Simulation summary

Calculations on cubic TaTi3 in Fm-3m with DFT-PBE (remark: doubtful: the cell and its end members may not have kept one structure) yield an enthalpy of mixing ΔH_mix with respect to pure Im-3m tantalum and Im-3m titanium of 11.44 meV per atom.
With BLYP, we obtain for tetragonal ordered Hf0.5Zr0.5GeO4 in I-4 (remark: doubtful: it includes the strain energy of another functional's geometry) a ΔE_f of -2.5 eV per atom.
With DFT (LDA), we obtain for a sheet of Bi3SbTe6 in Cm (1 layer) an ionization energy of 5.4 eV.
With DFT-PBE, we obtain for tetragonal ordered HgS0.5Te0.5 in P-4m2 (under -0.5% of biaxial strain in the (001) plane) a cell length a of 4.461 Å and a lattice parameter c of 6.347 Å.
With DFT-PBE, we obtain for the (11-20) face of trigonal GeSi4C in P3m1 (7.2 Å film) a work function of 4.7 eV.
With DFT-PBEsol, we obtain for the (110) face of cubic Co in Fm-3m (4.9 Å film) a mean distance to the closest neighbouring atom of 2.363 Å, a film thickness (nucleus to nucleus) of 3.414 Å and a shortest interatomic distance of 2.363 Å.
With DFT-PBEsol, we obtain for v_{Sn}^0 (next to 6 Te) in trigonal Sn3SeTe2 in P-3m1 (24-atom cell, from the pure elements) (remark: doubtful) a formation energy of 0.8 eV.
With DFT-PBE, we obtain for the (100) surface of stishovite (SiO2) in P42/mnm (6.4 Å film) a calculated band-gap energy of 4.6 eV. Experiment gives bulk SiO2 (P42/mnm) an optical gap of 8.75 eV (single crystal, 290 K, optical absorption threshold).
Calculations on rhombohedral ordered In0.4Ga0.6N in R3m with DFT-PBE yield a calculated maximum bandgap in the neighbourhood of the Fermi energy of 0.229 eV and a calculated energy separation between the highest filled and lowest empty states of 0.229 eV. In experiments on In0.4Ga0.6N (alloy, P63mc), the band gap is 2.05 eV (film, optical transmission).
Calculations on monoclinic ordered AlP0.25Sb0.5As0.25 in Cm with DFT-PBE yield a ρ of 3.666 g/cc, a mean distance to the closest neighbouring atom of 2.498 Å, a cell length a of 13.85 Å, a length of lattice vector b of 4.187 Å, a lattice parameter c of 7.257 Å and an angle β between the conventional lattice vectors a and c of 100.1 degrees.
With HSE06@PBE, we obtain for orthorhombic In2GaP3 in Imm2 a calculated min. direct gap of 1.785 eV.
Calculations on monoclinic Li4NiPdAs4 in C2/m with DFT-PBEsol yield a cell length a of 12.59 Å, a length of lattice vector b of 5.370 Å, a lattice parameter c of 5.057 Å, a ρ of 4.786 g/cc, a mean distance to the closest neighbouring atom of 2.519 Å and an angle β between the conventional lattice vectors a and c of 91.03 degrees.
With MACE-MPA-0 (machine-learned potential), we obtain for v_{Ir}^0 in cubic IrTe2 in Pa-3 (24-atom cell, Te-rich) a formation energy of -0.7 eV.
With MACE-MPA-0 (machine-learned potential), we obtain for triclinic ordered YSc0.5Al0.25In0.25N2 in P1 a bulk modulus B of 147 GPa.
With LAK, we obtain for cubic AlSb an average volume per atom of 31 Å3/atom. Experiment gives it a volume of 28.86 Å³/atom (diffraction).
With PET-MAD-S 1.6 (machine-learned potential), we obtain for the (110) face of tetragonal ordered CdS0.5Se0.5 in P4/mmm (11.1 Å film) a surface energy γ of 0.3 J m-2.